Compound & Space group & System & Theory & Remark & Result & lab value \\
\hline
LiLa$_2$CuO$_2$S$_2$ & P$\bar{4}$m2, No. 115 & - & DFT (PBEsol) & - & lowest optical phonon frequency at Γ (imaginary shown as negative) 75.36 cm⁻¹; direction-averaged optical dielectric constant 6.523; mean long-wavelength refractive index 2.554; extraordinary minus ordinary refractive index -0.132 & - \\
InAl$_4$Sb$_4$As & I$\bar{4}$, No. 82 & - & DFT (LDA) & - & CBM effective mass 0.35 m0 & - \\
Ga2Al4AsBi5 & P3m1 & on the lattice of Ga2Al4AsSb5 & PET-OMAD-S (machine-learned potential) & - & Hill-averaged shear modulus G$_H$ 18.50 GPa; VRH Young's modulus 50.48 GPa; C11 89.56 GPa; C12 49.83 GPa; C13 44.50 GPa; C33 102.5 GPa & - \\
Mg$_2$MnPN$_4$ & Fmm2, No. 42 & - & vdW-DF-C09 & doubtful: the gap is so narrow that the bands may be crossed or inverted & theoretical band gap 0.05 eV & - \\
CrAg$_3$Te$_4$ & P$\bar{4}$3m, No. 215 & - & TASK & - & theoretical band gap 0.00 eV & - \\
fluorite-type SiO$_2$ & Fm$\bar{3}$m, No. 225 & - & GW (G0W0 from PBEsol) & - & theoretical band gap 3.59 eV & SiO2 (phase not stated): band gap = 9.0 eV (indirect) \\
SnPbSi$_6$C$_4$Ge$_4$ & Amm2, No. 38 & - & optB86b-vdW & doubtful: it includes the strain energy of another functional's geometry & formation energy per atom 0.35 eV/atom & - \\
VS$_2$ & Fmm2, No. 42 & - & PBEsol+DMFT & - & largest screened d-shell local moment in the paramagnetic phase 0.460 μ_B; largest instantaneous d-shell moment m$_{inst}$ 1.804 μ_B; quasiparticle mass renormalization 1.469 & - \\
alpha-NbO2 & I41/a & -1% biaxial strain in the (001) plane & rev-vdW-DF2 & - & mean atomic volume 11.7 Å3/atom & unstrained NbO2 (I41/a): volume = 11.71 Å³/atom (diffraction) \\
SrFe$_2$S$_6$ & P$\bar{3}$1m, No. 162 & - & DFT (PBEsol) & - & crystal density 3.597 g/cm³; mean NN distance 2.319 angstrom; unit-cell parameter a 5.816 angstrom; c 6.172 angstrom; average distance from the S site to its 2 nearest neighbors 2.193 angstrom & - \\
Tm$_2$O$_2$Te & P$\bar{3}$m1, No. 164 & - & LDA (VWN) & - & DOS near E$_F$ (about ±0.2 eV) 5.153 states/eV per atom; spin polarisation of the electronic states near the Fermi level -96.35 %; maximum spin magnetic moment on a single atom 1.585 μ_B & - \\
TiVRh & P2/c, No. 13 & (001) in-plane biaxial strain of +1.5% & DFT (r2SCAN) & - & DOS near E$_F$ (about ±0.4 eV) 0.991 states/eV per atom; ΔE vs. the undeformed cell 5.310 meV per atom; average in-plane stress (tensile positive) 3.906 GPa & - \\
C$_{34}$H$_{42}$N$_6$NiS$_4$ & P$\bar{1}$, No. 2 & 2 GPa & rVV10 & doubtful: the cell isn't fully relaxed & theoretical band gap 0.36 eV & - \\
Sb3GaN4 & P3m1 & - & DFT (LDA) & doubtful: it relaxed to a cell whose proportions differ from the given one's by over 8% & theoretical direct gap E$_g$,dir 0.556 eV & - \\
BeMn$_3$Te$_4$ & P$\bar{4}$m2, No. 115 & - & DFT (r2SCAN) & - & CBM effective mass 2.42 m0 & - \\
alpha-MoCl$_4$ & C2/m, No. 12 & using the NbCl$_4$ cell parameters & MS-B86bl & - & DOS near E$_F$ (about ±0.2 eV) 0.392 states/eV per atom; spin polarisation of the electronic states near the Fermi level 99.68 %; maximum spin magnetic moment on a single atom 0.810 μ_B & - \\
LaRuPbSi & P2$_1$/m, No. 11 & under uniaxial strain of +2% in the [010] direction, other dimensions fixed & DFT (r2SCAN) & - & mean NN distance 2.639 angstrom; minimum first-shell distance around Si 2.377 angstrom; longest center-to-vertex distance in the Si coordination polyhedron 2.767 angstrom & - \\
Zr$_4$RuSi$_4$ & C2/m, No. 12 & - & PET-OMat-S (machine-learned potential) & - & mean atomic volume 17.3 Å3/atom & - \\
Cu$_2$C$_2$N$_2$SeS & P3m1, No. 156 & - & r2SCAN50 & - & theoretical band gap 5.77 eV & - \\
CdScAlSe2Te2 & C2 & - & DFT (r2SCAN) & - & crystal density 4.497 g/cm³; mean NN distance 2.539 angstrom; unit-cell parameter a 8.373 angstrom; lattice constant b 12.07 angstrom; c 6.018 angstrom; lattice angle β of the conventional cell 133.5 deg & - \\
Y6AsBi3Sb2 & C2 & +1.5% uniaxial strain along [100] & DFT (r2SCAN) & - & DOS near E$_F$ (about ±0.4 eV) 0.127 states/eV per atom; ΔE vs. the undeformed cell 1.695 meV per atom; axial stress under uniaxial loading (tensile positive) 1.260 GPa & - \\
BiBr$_3$ & P2$_1$/c, No. 14 & uniaxial strain ∥ [010]: +0.5% & PBE0@PBE & - & theoretical band gap 4.12 eV & - \\
IF$_5$ & Cmc2$_1$, No. 36 & - & rev-vdW-DF2 & doubtful: two programs disagree under rev-vdW-DF2 & direction-averaged hole mass m$_h$ (harmonic mean) 1.600 m0 & - \\
Ga$_2$TeS & P4/mmm, No. 123 & - & PET-OMAD-S (machine-learned potential) & - & mean atomic volume 21.3 Å3/atom & - \\